DFT results

Crystal & Symmetry & Method & Remark & Result & experiment \\
\hline
magnesium ferrite & Imma & B3LYP & of the electrons alone, at long wavelengths & index of refraction 2.25; optical birefringence 0.0882 & MgFe2O4 (spinel, Fd-3m): refractive index 2.38 (at 589 nm) \\
spinel cobalt(II) chromite & - & B3LYP & - & a 8.401 Å & a = 8.34 Å (H1_1 (spinel type), diffraction) \\
smithsonite (zinc(II) carbonate) & R$\bar{3}$c & rVV10 & - & c$_{33}$ 149 GPa; c$_{44}$ 40.5 GPa; c$_{66}$ 65.4 GPa & - \\
Nb2AlC MAX phase & P63/mmc & vdW-DF-cx & the same as without the splitting, since it is a metal in vdW-DF-cx & ω$_{max}$(Γ) with LO-TO splitting 649 1/cm & - \\
Heusler Co2TiSn & Fm-3m & PBE+D3 & - & local spin moment on Co 1.04 μB; local spin moment on Ti 0.01 μB & ordered moment 1.03 μB (for Co, Moment per Co) \\
antifluorite diberyllium boride & Fm$\bar{3}$m & RPBE & - & formation enthalpy 0.04 eV per atom & formation enthalpy -0.241 eV/atom (298 K) \\
ilmenite magnesium metatitanate & - & vdW-DF-cx & - & incompressibility 169 GPa & bulk modulus 161 GPa (single crystal, high-pressure single-crystal X-ray diffraction) \\
scheelite-type potassium metaperiodate & - & hybrid DFT (HSE06) & - & a 5.815 Å; lattice parameter c 12.688 Å & a = 5.75, c = 12.63 Å (tetragonal) \\